Computed values

formula & space group & system & lab value & theory & remark & theoretical minimum direct band gap [eV] \\
\hline
CuF2 & Pbca, #61 & - & - & optB88-vdW & - & 0.848 \\
ReSTe & F-43m, #216 & -0.75% biaxial strain in the (001) plane & - & HSE06@PBE & - & 1.141 \\
MgSn3Zn2O6 & P3m1, #156 & - & - & rVV10 & - & 0.931 \\
WZ AlAs & - & - & AlAs (zincblende, F-43m): smallest direct gap = 2.95 eV (300 K) & PBE0 & - & 3.285 \\
Sc2InGaO6 & P-6m2, #187 & - & - & GGA-PBE & - & 2.425 \\
PbBi2Se4 & - & 2D sheet, +2% uniaxial strain in its plane, at right angles to a shortest lattice vector & - & GGA-PBEsol & - & 1.037 \\
Sr2PdO3 & Immm, #71 & - & - & GW (G0W0 from PBE) & - & 2.078 \\
Si2GeO6 & C2, #5 & - & - & HSE & - & 6.657 \\
InGa3O6 & R3 & +2.4% biaxial strain in the (0001) plane & In0.5Ga1.5O3 (alloy, monoclinic beta-Ga2O3 type (dominant), C2/m): band gap = 4.55 eV (film) & GLLB-SC & - & 3.845 \\
AlBNP & P-6m2, #187 & - & - & LDA (VWN) & doubtful: the gap is so narrow that the bands may be crossed or inverted & 0.419 \\
Ga3AlP4 & R3m, #160 & +6.75% shear strain between [1-100] and [11-20] & - & GGA-PBEsol & - & 1.377 \\
BiIn2GaSe6 & R3, #146 & - & - & HSE06@PBE & - & 1.492 \\
Cd2TiSnO6 & R3, #146 & -1.6% biaxial strain in the (0001) plane & - & PBE+rVV10L & - & 2.432 \\
W2SeTe3 & - & sheet & - & HSE06@PBE & - & 1.677 \\
LaY3O6 & R3 & +2.4% biaxial strain in the (0001) plane, other dimensions held & - & GGA-PBEsol & - & 4.104 \\
ferroelectric LiNbO3 & - & -1% uniaxial strain along [1-100] & unstrained LiNbO3 (R3c): smallest direct gap = 4.0 eV (single crystal, 298 K, direct transition) & HSE06@PBE & - & 5.552 \\
TiS3 & - & 2D sheet & - & r²SCAN & - & 0.543 \\
Na2TaNbO6 & C2, #5 & - & - & GGA-PBEsol & - & 4.018 \\
Be2BiI & P3m1, #156 & - & - & HSE & - & 0.304 \\
ScInGaN3 & Imm2 & +2.4% biaxial strain in the (001) plane, other dimensions held & - & B3LYP & - & 2.762 \\
Ba4HfO6 & R-3c, #167 & +1% uniaxial strain along [0001] & - & GGA-PBE & - & 3.074 \\
Ge3SSeTe & Cm, #8 & +1.6% uniaxial strain along [001] & - & GGA-PBE & - & 0.151 \\
KNaLi2Se2 & P4mm & +2% biaxial strain in the (001) plane, other dimensions held & - & GW (G0W0 from PBE) & - & 3.520 \\
Pb2SnTiO6 & Imm2 & - & - & GGA-PBE & - & 2.446 \\